DFT results

Compound & Space group & Case & Theory & Result & measured \\
\hline
ordered Ge$_{1.5}$Si$_{1.5}$N$_4$ & R3 & carbon-for-nitrogen substitution (C$_\text{N}$) (next to 1 Ge and 2 Si), 6.25% C doping & DFT-PBEsol & net spin moment of the cell 1 μB; largest spin moment on one atom 0.341 μB & - \\
rocksalt RbH & Fm$\bar{3}$m & neutral rubidium vacancy (V$_\text{Rb}$), 32 atoms/cell & SCAN & net spin moment of the cell 1 μB; largest spin moment on one atom 0.045 μB & - \\
Al$_2$Mg & Cmmm & (0 1 0) surface, 12.6 Å thick film & DFT (LDA) & density of states within about 0.2 eV of the Fermi level 0.488 states/eV per atom & - \\
ordered Sn$_{0.5}$Si$_{0.5}$O$_2$ & I$\bar{4}$ & (1 0 0) surface, 10.5 Å thick film & DFT-PBE & electron affinity 5.47 eV & - \\
Si$_3$CGe$_2$ & Imm2 & gallium-for-silicon substitution (Ga$_\text{Si}$) (next to 2 C), with 16.7% gallium and +1.6% equibiaxial strain parallel to (001) in the ordered crystal's frame & DFT-PBEsol & density of states within about 0.4 eV of the Fermi level 0.197 states/eV per atom & - \\
Al$_2$In$_3$PAs$_4$ & R3m & - & SevenNet-0 (machine-learned potential) & volume 26.3 Å³ per atom & - \\
ordered Ga$_{0.5}$Al$_{0.5}$P & P3m1 & (11$\bar{2}$0) surface, 5.8 Å thick film & DFT-PBEsol & ionization potential 5.69 eV & - \\
PdAs$_2$ & C2/c & - & DFT (LDA) & volume 18.8 Å³ per atom & PdAs2 (Pa-3): volume 17.87 Å³/atom (diffraction) \\